First-principles data

## ordered AuInTe0.5Se1.5 (space group #1)
DFT (r2SCAN) results
volume: 29 Å³ per atom

## Hf2WN3 (space group #139)
SevenNet-l3i5 (machine-learned potential) results
volume: 11 Å³ per atom

## Na2SrMgBi2 (space group #115)
DFT (PBEsol) results
lowest optical phonon at the zone centre (negative if imaginary): 30.02 cm⁻¹

## Mg2GeO4 (magnesium orthogermanate) (space group #74)
DFT (r2SCAN) results
mean electron effective mass: 0.34 electron masses

## Rb2LiAlF6 (space group #164)
hybrid DFT (HSE06) results
volume: 15 Å³ per atom

## BaSI (space group #71)
GW (G0W0@HSE06) results
computed band gap: 4.3 eV

## Na2YAgI5Br (space group #1)
hybrid DFT (HSE06) results
shear modulus (Hill average): 4.51 GPa
Young's modulus (Hill average): 11.90 GPa
highest zone-centre vibration of the computed cell: 188.1 cm⁻¹
Poisson's ratio (Hill average): 0.319
longitudinal speed of sound in a polycrystal: 2.041 km/s
transverse speed of sound in a polycrystal: 1.052 km/s

## MgGa2Se4 (space group P-42m)
DFT (r2SCAN) results
elastic constant C33: 59.53 GPa
elastic constant C44: 25.65 GPa
Poisson's ratio (Hill average): 0.281
longitudinal speed of sound in a polycrystal: 4.061 km/s
transverse speed of sound in a polycrystal: 2.242 km/s
elastic Debye temperature: 253.2 K

## RbIF2 (space group #194)
vdW-DF3-opt1 results
formation energy: -2.1 eV per atom

## PbMg4TeS2Se2 (space group #8)
PET-OMAD-S (machine-learned potential) results
transverse speed of sound in a polycrystal: 2.475 km/s
elastic Debye temperature: 291.9 K

## LiRhS2 (space group #164)
DFT (PBEsol) results
bulk modulus: 75 GPa

## SrPt3Ga2 (space group P6/mmm)
HISS results
remark: without LO-TO splitting
highest zone-center phonon frequency: 247 cm⁻¹

## InBSb2 (space group #115), +1% strain applied along the [100] axis
vdW-DF-cx results
density of states within about 0.2 eV of the Fermi level: 0.110 states/eV per atom
energy relative to the unstrained cell: 0.489 meV/atom
uniaxial stress, positive in tension: 0.609 GPa

## KTlO2 (space group P-3m1)
hybrid DFT (HSE06) results
computed smallest direct gap: 2.187 eV

## KBaBiI6 (space group #149)
MACE-MPA-0 (machine-learned potential) results
formation energy: -1.3 eV per atom

## YHfInAl (space group P4mm)
DFT (PBEsol) results
lowest optical phonon at the zone centre (negative if imaginary): 90.57 cm⁻¹

## In2AlSb3 (space group #36)
DFT (PBEsol) results
lowest optical phonon at the zone centre (negative if imaginary): 31.93 cm⁻¹
mean lattice thermal conductivity at 300 K: 8.630 W/(m K)
mean lattice thermal conductivity at 300 K with a single isotope of each element: 8.667 W/(m K)

## Sc2PbSnO6 (space group R3)
SG4 results
static dielectric constant: 23

## AsSeCl (space group P3m1), at 4 GPa
HSE06+D3 results
volume: 22 Å³ per atom

## ZrSiO4 (zirconium silicate) (space group #119)
RPA@r2SCAN results
formation energy: -3.1 eV per atom
lab value: ZrSiO4 (zircon, I41/amd): formation enthalpy = -2033.4 kJ/mol (298 K)

## ZrSi (space group Fm-3m)
r2SCAN-L results
computed band gap: 0.0 eV
lab value: ZrSi (B27, Pnma): band gap = 0 eV (metallic, no gap)

## VRh3 (space group Pm-3m)
DFT (PBEsol) results
volume: 13 Å³ per atom
lab value: volume = 13.55 Å³/atom (diffraction)

## BiTaO4 (bismuth tantalate) (space group #36)
SevenNet-0+D3(BJ) (machine-learned potential) results
formation energy: -2.3 eV per atom

## SrMgZnIn2 (space group I-4m2)
MACE-MPA-0 (machine-learned potential) results
bulk modulus: 35 GPa

## ordered MgS0.2Se0.8 (space group #71)
PET-OMat-S (machine-learned potential) results
volume: 20 Å³ per atom

## ordered In0.75Ga0.25Sb (space group #115)
DFT (PBEsol) results
remark: without LO-TO splitting
highest zone-center phonon frequency: 201 cm⁻¹

## Li3Cu (space group #225)
DFT (r2SCAN) results
computed band gap: 0.0 eV

## ordered Rb0.5K0.5TlAg2Te2 (space group #12)
DFT (PBEsol) results
remark: doubtful: the gap is so narrow that the bands may be inverted
mean electron effective mass: 0.05 electron masses

## ordered Pt3In0.5Al0.5 (space group #123)
DFT (r2SCAN) results
lattice constant a: 3.953 Å
lattice constant c: 7.911 Å
density: 17.63 g/cm³
mean distance to the nearest neighbour: 2.745 Å

## HfCu2 (space group P6/mmm), +2.25% biaxial strain in the (0001) plane
r2SCAN+SOC results
remark: doubtful
energy relative to the unstrained cell: 11.81 meV/atom

## CaZnAl (space group #189)
PET-MAD-S 1.6 (machine-learned potential) results
elastic constant C44: 48.49 GPa
Poisson's ratio (Hill average): 0.233
longitudinal speed of sound in a polycrystal: 5.471 km/s
transverse speed of sound in a polycrystal: 3.227 km/s
elastic Debye temperature: 385.7 K

## TaVGe2Si2 (space group #12)
SOGGA results
volume: 14 Å³ per atom